Simulation summary

Calculations on Al4NiSr [Pmma] with DFT-r2SCAN yield an average formation energy E_f for a vacancy set of 1.07 eV.
Calculations on a (210) slab of Ag2CdGeSe2Te2 [C2] with DFT-r2SCAN yield a γ_surf of 0.31 J m-2.
With DFT-r2SCAN, we obtain for a (001) slab of B2N3Nd3Ru2 [I4/mmm] a γ_surf of 1.05 J m-2.
Calculations on V3S4 [C2/m] with DFT-r2SCAN yield a formation energy per atom of -1.30 eV per atom.
With the study of a defect (r²SCAN, against HSE06's band edges), we obtain for Ge on Se's site in β-Ga2Se3 [Cc] a defect formation energy at mid-gap under the most favorable growth conditions of 1.36 eV and a ΔHf of the defect at EF = E_VBM + Eg/2 on its energetically preferred site, in its most favorable growth limit of 1.36 eV.
With DFT-r2SCAN, we obtain for η2-AlCu a formation energy E_f of the most favorable swap defect between two different elements of 0.70 eV.
Calculations on clinopyroxene CaMnO6Si2 with r²SCAN+U yield a cell volume per atom of 11.6 Å³ per atom. Measurements on it find a volume of 11.48 Å³/atom (diffraction).
Calculations on a (11-24) slab of HgKSb [P6_3/mmc] with the study of adsorption in HSE06+D4 (starting from r²SCAN's structures) (remark: at this coverage) yield a HSE06+D4 adsorption energy of hydrogen of 0.71 eV.
With r²SCANh, we obtain for Sn16O31S [Fmm2] a bandgap calculated with spin–orbit coupling (SOC) of 1.96 eV, a density of 6.86 g/cm3 and a decomposition energy (negative if stable) of 47 meV atom⁻¹.
Calculations on the (110) surface of L12 LuPt3 [Pm-3m] with DFT-r2SCAN yield a γ_surf of 2.04 J m-2.
Calculations on AsTe3Y [P2_1/m] with r²SCAN+rVV10 yield a magnetic moment per atom of 0.00 Bohr magnetons per atom.
With r²SCAN+rVV10, we obtain for meisserite (Na5UO2(HSO4)(SO4)3·H2O) a magnetic moment per atom of 0.00 Bohr magnetons per atom.
With DFT-r2SCAN, we obtain for a (131) slab of Cu3InO6 [Cmmm] (remark: may be polar) a γ_surf of 1.09 J m-2.
Calculations on the (100) surface of In2AsSe [P4/mmm] with DFT-r2SCAN yield a γ_surf of 0.45 J m-2.
With DFT-r2SCAN, we obtain for 2H-silver gallium oxide [P6_3/mmc] a magnetic moment per atom of 0.00 Bohr magnetons per atom.
Calculations on Sc16RuAl47 [I4/mmm] with DFT-r2SCAN yield a bulk elastic modulus of 95 GPa.